{"compound": "MgCd₂ZnO₄ (magnesium cadmium zinc oxide)", "space_group": "R3m", "method": "DFT-LDA", "volume per atom [Å³ per atom]": 13.6}
{"compound": "TaMo₃S₈ (tantalum molybdenum sulfide)", "system": "2D slab", "method": "r²SCAN", "density of electronic states g(E) within roughly 0.2 eV on either side of the Fermi level [states/eV per atom]": 0.239}
{"compound": "ScTiCu2", "space_group": "P4/mmm", "system": "-3.6% biaxial strain in the (001) plane, other dimensions held", "method": "r²SCAN", "total magnetic moment per atom [μB/atom]": 0.16}
{"compound": "monoclinic LiO₂Y", "system": "-1.2% uniaxial strain along [010]", "method": "GGA-PBEsol", "remark": "doubtful", "harmonic mean of the directional hole effective masses [m₀]": 1.411}
{"compound": "NbMnGe (niobium manganese germanide)", "space_group": "P6̄2m", "method": "GGA-PBE", "density of electronic states g(E) within roughly 0.2 eV on either side of the Fermi level [states/eV per atom]": 0.995, "DOS spin polarization near E_F [%]": -45.36, "highest spin magnetic moment among all atomic sites [Bohr magnetons]": 2.370}
{"compound": "NbOsO₄ (niobium osmium oxide)", "space_group": "Cmmm", "method": "GGA-PBE", "bulk modulus B [GPa]": 250}
{"compound": "Sr₂HfSnO₆ (strontium hafnium tin oxide)", "space_group": "P4/mcc", "method": "MS2", "remark": "doubtful: it includes the strain energy of another functional's geometry", "ΔE vs. I4/m order [meV atom⁻¹]": 4.552}
{"compound": "ordered Mg₀.₇₅Zn₀.₂₅O", "space_group": "P4/mmm", "system": "-3.6% uniaxial strain along [001], other dimensions held", "method": "GGA-PBE", "theoretical E_g^dir [eV]": 3.667}
{"compound": "HfTa₂NbSi₄ (hafnium tantalum niobium silicide)", "space_group": "Pmm2", "method": "rev-vdW-DF2", "density of electronic states g(E) within roughly 0.2 eV on either side of the Fermi level [states/eV per atom]": 0.467}
{"compound": "willemite-II silicon nitride", "method": "PET-OMat-S (machine-learned potential)", "heat of formation [eV atom⁻¹]": -1.07, "experiment": "Si3N4 (P63): formation enthalpy -828 kJ/mol (powder, 298.15 K, fluorine combustion calorimetry)"}
{"compound": "HfWZr2S8", "space_group": "C2/m", "method": "HSE", "theoretical bandgap energy [eV]": 0.00}
{"compound": "intermetallic MoRe₆Co", "space_group": "P6̄m2", "system": "+1% biaxial strain in the (11-20) plane", "method": "WC", "remark": "doubtful: the average over energy may be far from the value at the Fermi level itself, and can even change the other way", "density of electronic states g(E) within roughly 0.2 eV on either side of the Fermi level [states/eV per atom]": 0.858}
{"compound": "S", "space_group": "P3121", "method": "GGA-PBE", "remark": "doubtful", "lattice parameter a [Å]": 5.032}
{"compound": "TiNbRu4RhAl3", "space_group": "Amm2", "method": "PET-OMat-S (machine-learned potential)", "bulk modulus B [GPa]": 203}
{"compound": "rutile titania", "system": "-2% biaxial strain in the (001) plane", "method": "Buckingham (force field)", "volume per atom [Å³ per atom]": 9.9, "experiment": "unstrained TiO2 (P42/mnm): volume 10.41 Å³/atom (diffraction)"}
{"compound": "Pb₂HfZrO₆ (lead hafnium zirconium oxide)", "space_group": "P4/mmm", "method": "r²SCAN", "theoretical bandgap energy [eV]": 2.88}